Computed values

When T2-MgAl2C2 (P-3m1) (-1.6% biaxial strain in the (11-20) plane) is calculated with PET-OMat-S (machine-learned potential), the volume is 11 Å3/atom. When unstrained MgAl2C2 (P-3m1) is measured, the volume is 11.49 Å³/atom (298 K, diffraction).
When trigonal MgCdZnO$_{3}$ (No. 156) (+2% isotropic strain within the (11-20) plane) is calculated with DFT-LDA, the direction-averaged hole mass m$_{h}$ (harmonic mean) is 1.122 m_e, the energy relative to the unstrained structure is 7.513 meV/atom and the half-trace of the in-plane stress tensor (compression negative) is 5.507 GPa.
When hexagonal HfN (No. 194) (initial structure: NiAs type) is calculated with r2SCAN+rVV10 (remark: doubtful: it includes the strain energy of another functional's geometry), the enthalpy of formation is -1.7 eV/atom. In the lab, HfN (B1, Fm-3m) shows a formation enthalpy of -88.2 kcal/mol (298 K).
When TaMoN2 (P-6) is calculated with PBE+rVV10L (remark: doubtful: it includes the strain energy of another functional's geometry), the enthalpy of formation is -0.7 eV/atom.
When Mo2SiN (P4/mmm) is calculated with DFT (PBEsol), the volume is 13 Å3/atom.
We ran AM05 on a two-dimensional (2D) nanosheet of MoSeTe (ε$_{biax}$ = -1.5% in plane) (remark: doubtful) and found that its ionization potential is 4.7 eV.
When trigonal ordered In$_{0.5}$Ga$_{0.5}$N (No. 156) (-1% strain applied along the [11-20] axis) is calculated with GW (G₀W₀@PBE), the computed energy gap is 0.8 eV. Experimentally, In0.5Ga0.5N (alloy, wurtzite, P63mc) has a band gap of 1.75 eV (film, 295 K, optical absorption).
We ran r2SCAN meta-GGA on hexagonal BaTaS$_{3}$ (No. 194) and found that its electronic DOS in a window of about ±0.2 eV centered on the Fermi energy is 0.268 states/eV per atom, its Hill shear modulus is 12.30 GPa, its VRH-averaged elastic modulus E is 34.32 GPa, its elastic constant C$_{11}$ is 87.76 GPa, its elastic constant C$_{12}$ is 35.63 GPa and its elastic constant C$_{13}$ is 22.12 GPa.
When tetragonal ordered Ge$_{0.2}$Si$_{0.8}$C (No. 119) (+1.2% strain applied along the [110] axis) is calculated with DFT (PBEsol), the average strain perpendicular to the loading direction is -0.304 %.
We ran DFT (PBEsol) on tetragonal Pb$_{2}$TiSnO$_{6}$ (No. 107) (remark: without LO-TO splitting) and found that its top zone-centre optical mode is 780 cm⁻¹.
When a two-dimensional (2D) nanosheet of BiSb$_{5}$Te$_{9}$ is calculated with DFT (PBE), the a-axis lattice constant is 4.329 Å, the lattice constant b is 22.54 Å, the mean nearest-neighbour distance is 3.052 Å and the distance between the outermost atomic planes is 7.492 Å.
We ran DFT (PBE) on trigonal TiNb$_{3}$Al$_{2}$C$_{2}$ (No. 156) and found that its electronic DOS in a window of about ±0.2 eV centered on the Fermi energy is 0.381 states/eV per atom.
We ran SevenNet-0 (machine-learned potential) on β-Si$_{3}$N$_{4}$ (-1% strain applied along the [0001] axis) and found that its volume is 11 Å3/atom. Measurements on unstrained Si3N4 (P63/m) find a volume of 10.40 Å³/atom (295 K, diffraction).
When trigonal In$_{2}$GaAs$_{3}$ (No. 156) (+3% isotropic strain within the (0001) plane) is calculated with DFT (PBEsol) (remark: doubtful: the gap is so narrow that the bands may be crossed or inverted), the computed energy gap is 0.1 eV.
We ran DFT-LDA on monoclinic CoNiB$_{2}$ (No. 11) (-2.4% strain applied along the [001] axis) (remark: doubtful: the average over energy may be far from the value at the Fermi level itself, and can even change the other way) and found that its electronic DOS in a window of about ±0.2 eV centered on the Fermi energy is 0.461 states/eV per atom.
We ran rigid-ion Morse (force field) on BaSrTi2O6 (Fm-3m) (+1.2% biaxial strain in the (110) plane) and found that its energy relative to the unstrained structure is 3.812 meV/atom and its half-trace of the in-plane stress tensor (compression negative) is 4.010 GPa.